Measurements on Sr2CuO2Cl2 (I4/mmm) find a volume of 17.63 Å³/atom (diffraction). r2SCAN+rVV10 gives Sr$_2$CuO$_2$Cl$_2$ [I4/mmm] a volume of 17.4 Å³ per atom. SevenNet-l3i5 (machine-learned potential) predicts that Mn$_2$CoNi$_3$ [Cmmm] has a volume of 11.4 Å³ per atom. DFT (r2SCAN) gives PdPt4 [C2/m] (+1% uniaxial strain along [010]) a lattice constant a of 9.218 Å, a lattice constant b of 2.808 Å, a lattice constant c of 6.791 Å, a density of 19.29 g/cm³, a mean distance to the nearest neighbour of 2.758 Å and a shortest distance from Pd to its first shell of neighbours of 2.765 Å. DFT (LDA) predicts that TaRh [Cmmm] has a mean Fermi velocity of 4.286 10⁵ m/s.